Calculated properties

According to DFT (r2SCAN), Ag$_6$BiAsO$_8$ in R3 has a cell volume per atom of 14 Å³ per atom.
At the DFT (r2SCAN) level, PbZnSSe in P2/m shows a mean bond length between the Zn site and its 6 nearest neighbours of 2.852 angstrom.
According to r²SCAN+D3(BJ), O$_2$BrF in Cc (at p = 2 GPa) has a cell volume per atom of 14 Å³ per atom.
According to hybrid DFT (HSE06), Cr2GaN in P63/mmc has a highest spin moment of any atom of 2.949 μ_B. When Cr2GaN (P63/mmc) is measured, the ordered moment is 1.56 μB (for Cr, 6 K, neutron powder diffraction).
At the EV93 level, YRh$_2$P$_2$ in P4/nmm (+2% uniaxial strain parallel to [001]) shows a density of states within about 0.2 eV of the Fermi energy of 0.476 states/eV per atom.
At the hybrid DFT (HSE06) level, Sr$_2$PdLi in P4/mmm shows an enthalpy of formation of -0.3 eV per atom.
According to DFT (LDA), Pb$_2$ScBiO$_6$ in Fm-3m has a cell volume per atom of 14 Å³ per atom.
According to r²SCAN+SOC, Zr$_4$Ta$_2$SiC$_4$ in C2/m (at p = 4 GPa) has a density of states within about 0.4 eV of the Fermi energy of 0.312 states/eV per atom.